## Ni2AgAl3 (P3m1)
RPA@PBEsol results
remark: doubtful: it includes the strain energy of another functional's geometry
energy of formation: -0.16 eV/atom

## monoclinic Ti2HfSe6 (C2/m)
optPBE-vdW results
energy of formation: -1.22 eV/atom

## orthorhombic Ba2ZnSbBi (Cmc2_1)
PBEsol results
energy of formation: -0.79 eV/atom

## orthorhombic PtSnS4 (Imma)
SG4 results
energy of formation: -0.42 eV/atom

## monoclinic C4H7I2NSe2 (Cc)
HSE06 results
energy of formation: -0.10 eV/atom

## orthorhombic NiCoRhV (Pmmm)
r²SCAN results
remark: doubtful: it includes the strain energy of another functional's geometry
energy of formation: -0.23 eV/atom

## AgBGeO4 (I-4)
RPA@r²SCAN results
energy of formation: -1.74 eV/atom

## orthorhombic InTlNa2Br4 (Imma)
SCAN results
remark: doubtful: it includes the strain energy of another functional's geometry
energy of formation: -1.38 eV/atom

## orthorhombic LuTeF (Cmcm)
PET-MAD-S 1.6+D3(BJ) (machine-learned potential) results
energy of formation: -2.82 eV/atom

## U2Ni2In (P4/mbm)
PBEsol results
energy of formation: 0.04 eV/atom

## tetragonal ZnPt2Fe (P4/mmm)
LDA results
energy of formation: -0.36 eV/atom

## hexagonal lanthanum antimonide (P6_3/mmc)
LDA results
energy of formation: -1.11 eV/atom
experimental value: LaSb (Fm-3m): formation enthalpy = -261.1 kJ/mol (300 K, direct-reaction isoperibol calorimetry)

## orthorhombic Ni3Pt2Co2 (Cmmm)
MACE-MPA-0 (machine-learned potential) results
energy of formation: -0.01 eV/atom

## rhombohedral TiNb4C5 (R-3m)
PBEsol results
energy of formation: -0.71 eV/atom

## rhombohedral Ti5Sc3N8 (R-3m)
AM05 results
remark: doubtful: it includes the strain energy of another functional's geometry
energy of formation: -1.88 eV/atom

## rhombohedral Co3Mn (R-3m)
MACE-MPA-0 (machine-learned potential) results
energy of formation: 0.01 eV/atom